| crystal | symmetry | system | theory | cell volume per atom [A^3/atom] | expt. |
|---|---|---|---|---|---|
| tetragonal CoW | P4/mmm | - | DFT (PBEsol) | 13 | - |
| orthorhombic Al2B3N5 | Imm2 | (001) in-plane biaxial strain of +2% | TM | 8 | - |
| rhombohedral BiNaSTe | R3m | - | DFT (PBEsol) | 28 | - |
| tetragonal AgCd3Ir2 | P4/mmm | - | DFT (PBEsol) | 17 | - |
| ZrTi2PdO | I4/mcm | - | SevenNet-l3i5 (machine-learned potential) | 15 | - |
| cubic Ba2O6PdY | Fm-3m | - | MACE-MPA-0 (machine-learned potential) | 15 | - |
| orthorhombic Ag2BaS4Sn | I222 | - | DFT (PBEsol) | 24 | volume = 24.78 Å³/atom (diffraction) |
| BeZn3SeS3 | Pmm2 | - | hybrid DFT (HSE06) | 19 | - |
| rhombohedral BeCd2Te4Zn | R3m | - | DFT (r2SCAN) | 30 | - |
| tetragonal AlLa2Y | P4mm | - | DFT (r2SCAN) | 31 | - |
| Nb4Co3Ir | I4/mmm | - | DFT (PBEsol) | 14 | - |
| trigonal GaInTe | P3m1 | -2% strain applied along the [0001] axis | vdW-DF3-opt2 | 28 | - |